Within r²SCAN+rVV10, FeGa₃ [P4₂/mnm, No. 136] is found to have a calculated minimum direct band gap of 0.87 eV.

cubic Laves phase ZrMo₂ was studied in HSE06 hybrid DFT, where its magnetic moment equals 0.07 μB/atom.

As measured, Cd2GeO4 (Pnma) has a = 11.12, b = 6.57, c = 5.19 Å (diffraction, on the paper's own axes). Within r2SCAN meta-GGA, olivine-type Cd2GeO4 [Pnma] is found to have a cell length a of 11.195 Å and a lattice parameter b of 6.596 Å.

CsCl-type YAu was studied in r²SCAN+rVV10, corrected for spin-orbit coupling, where its heat of formation equals -0.93 eV/atom.

In the lab, Sr2YNbO6 (P21/c) shows a static permittivity of 32 (ceramic, microwave frequency). double perovskite Sr₂YNbO₆ was studied in r²SCAN+D3, where its total (electronic + ionic) dielectric constant equals 29.3.

In experiments on YNiSb (F-43m), the volume is 20.96 Å³/atom (diffraction). Within DFT (PBE), YNiSb [F-43m, No. 216] is found to have a V/N of 21.5 Å3/atom.

Within vdW-DF2, RbAg₂SbS₄ [P3₂21, No. 154] is found to have a calculated minimum direct band gap of 0.80 eV.

As measured, PrFe4P12 (Im-3) has a volume of 14.03 Å³/atom (diffraction). Within MS2, PrFe₄P₁₂ [Im-3, No. 204] is found to have a V/N of 13.9 Å3/atom.

Within PBE+D3, LaNiC₂ [Amm2, No. 38] is found to have a V/N of 13.6 Å3/atom.

In experiments on Hg7InS6Cl5 (triclinic), the band gap is 2.54 eV. Hg7InS6Cl5 [P-1] was studied in BEEF-vdW, where its calculated energy band gap equals 1.45 eV.

szomolnokite (FeSO4·H2O) [C2/c] was studied in HSEsol (remark: in its own antiferromagnetic order), where its magnetic moment equals 0.00 μB/atom.

Bi₂ZnB₂O₇ [Pba2, No. 32] (on the r2SCAN structure) was studied in G0W0@r²SCAN, where its calculated minimum direct band gap equals 4.53 eV.

As measured, Y3Al5O12 (Ia-3d) has a bulk modulus of 185 GPa (single crystal, 295 K, from measured single-crystal elastic constants). YAG (Y3Al5O12) [Ia-3d] was studied in HSE06 hybrid DFT, where its B_0 equals 186 GPa.

YbPO4 [I41/amd] was studied in HSE06+D3, where its Yb spin moment equals 0.99 μB.

Experiment gives KAg2PS4 (I-42m) a band gap of 2.92 eV (powder, optical absorption edge). KAg2PS4 [I-42m] (on the r2SCAN structure) was studied in PBE0, where its calculated energy band gap equals 2.95 eV.

Within BEEF-vdW, Ta₂NiS₅ [Cmcm, No. 63] is found to have a heat of formation of -0.92 eV/atom.